{"formula": "LaAu4In3", "sg": "P4/mmm, tetragonal", "xc": "TM", "electronic DOS in a window of about ±0.2 eV centered on the Fermi energy [states/eV per atom]": 0.503}
{"formula": "Ge2S3H2", "sg": "R-3, rhombohedral", "case": "(0001) plane strained biaxially by -0.75%", "xc": "r2SCAN+D3(BJ)", "mean atomic volume [Å³ per atom]": 20}
{"formula": "W4Mo3", "sg": "R-3m, rhombohedral", "xc": "PBEsol+DMFT", "largest long-lived d-shell local moment in the paramagnetic state [μB]": 0.056, "maximum equal-time d-shell moment [μB]": 1.728, "quasiparticle mass renormalisation": 1.041}
{"formula": "Bi3TiAl2O9", "sg": "P-3m1, trigonal", "xc": "MACE-MPA-0 (machine-learned potential)", "lowest Γ-point phonon frequency excluding acoustic modes (imaginary reported as negative) [cm-1]": -138.6}
{"formula": "Cd2GeSe4", "sg": "I-42m, tetragonal", "xc": "DFT (PBEsol)", "mean atomic volume [Å³ per atom]": 27}
{"formula": "LaInS2", "sg": "R-3m, rhombohedral", "xc": "PET-MAD-S 1.6 (machine-learned potential)", "remark": "without LO-TO splitting", "highest phonon wavenumber at q = 0 (without LO–TO splitting) [cm-1]": 234}
{"formula": "CoAl6", "sg": "R-3m, rhombohedral", "case": "treated as non-magnetic", "xc": "MS-PBEl", "remark": "doubtful: it includes the strain energy of another functional's geometry", "E − E(FM start) [meV per Co atom]": 56.49}
{"formula": "AgCuZnSnTe4", "sg": "Aem2, orthorhombic", "xc": "DFT (PBEsol)", "energy relative to the I-4 ordering [meV per atom]": 18.68}
{"formula": "AuCuO2", "sg": "R-3m", "xc": "hybrid DFT (HSE06)", "electronic DOS in a window of about ±0.2 eV centered on the Fermi energy [states/eV per atom]": 0.315, "average band velocity magnitude at EF [10⁵ m/s]": 4.784}
{"formula": "Ti3NbMn4", "sg": "Pmmm", "xc": "DFT (r2SCAN)", "mean atomic volume [Å³ per atom]": 13}
{"formula": "LiAgCuTaTe4", "sg": "P222, orthorhombic", "xc": "DFT (r2SCAN)", "electron effective mass [m_0]": 1.04}
{"formula": "Mg3Cd2S5", "sg": "R3m", "xc": "LAK", "remark": "doubtful: it includes the strain energy of another functional's geometry", "ΔHf [eV/atom]": -1.3}
{"formula": "CaAg6Ge2", "sg": "P4/mmm, tetragonal", "case": "(001) plane strained biaxially by +2%", "xc": "DFT (r2SCAN)", "lattice constant a [angstrom]": 4.439, "c [angstrom]": 8.863, "mass density [g/cm^3]": 7.917, "mean NN distance [angstrom]": 2.717, "smallest first-neighbour distance of silver [angstrom]": 2.626, "distance from silver to the furthest atom in its first coordination sphere [angstrom]": 3.221}
{"formula": "AgGaP2SeS5", "sg": "P1, triclinic", "xc": "PET-MAD-S 1.6+D3(BJ) (machine-learned potential)", "ΔHf [eV/atom]": -0.4}
{"formula": "FePt2Co6", "sg": "C2/m, monoclinic", "xc": "hybrid DFT (HSE06)", "net magnetization [Bohr magnetons per atom]": 1.7}
{"formula": "LaAg5", "sg": "F-43m, cubic", "xc": "hybrid DFT (HSE06)", "lowest Γ-point phonon frequency excluding acoustic modes (imaginary reported as negative) [cm-1]": 56.01}
{"formula": "Ba5Bi4", "sg": "Cmce, orthorhombic", "xc": "SevenNet-0+D3(BJ) (machine-learned potential)", "remark": "without LO-TO splitting", "highest phonon wavenumber at q = 0 (without LO–TO splitting) [cm-1]": 74}
{"formula": "MoGeO2", "sg": "P3m1", "xc": "RPA@r2SCAN", "ΔHf [eV/atom]": -1.2}
{"formula": "RbKCdO2", "sg": "I4mm, tetragonal", "case": "+3% biaxial strain in (001), no Poisson relaxation", "xc": "hybrid DFT (HSE06)", "calculated minimum direct energy gap [eV]": 2.946, "median energy of optical transitions [eV]": 7.734, "elastic strain energy [meV per atom]": 5.880, "average in-plane normal stress (+ tensile, − compressive) [GPa]": 1.290}
{"formula": "SbOBr3", "sg": "C2/m, monoclinic", "xc": "HSE06+D3(BJ)", "calculated minimum direct energy gap [eV]": 1.594}
{"formula": "Ba3Ta2CrO9", "sg": "P-3m1", "case": "+2% uniaxial strain along [0001]", "xc": "r2SCAN-L", "net magnetization [Bohr magnetons per atom]": 0.1}
{"formula": "Sr2AuAsO6", "sg": "C2/m, monoclinic", "case": "(010) plane strained biaxially by -0.75%", "xc": "DFT (r2SCAN)", "hole effective mass (harmonic mean over directions) [m_0]": 2.804, "elastic strain energy [meV per atom]": 1.186, "average in-plane normal stress (+ tensile, − compressive) [GPa]": -1.668}
{"formula": "A15 Nb3Pt", "sg": "Pm-3n, cubic", "case": "(110) plane strained biaxially by -3%", "xc": "HSE12s", "mean atomic volume [Å³ per atom]": 17, "measured": "unstrained Nb3Pt (Pm-3n): volume 17.13 Å³/atom (diffraction)"}
{"formula": "CuSbF6 (copper(I) hexafluoroantimonate)", "sg": "P-3m1, trigonal", "xc": "SevenNet-0 (machine-learned potential)", "energy relative to the R-3 ordering [meV per atom]": 89.05}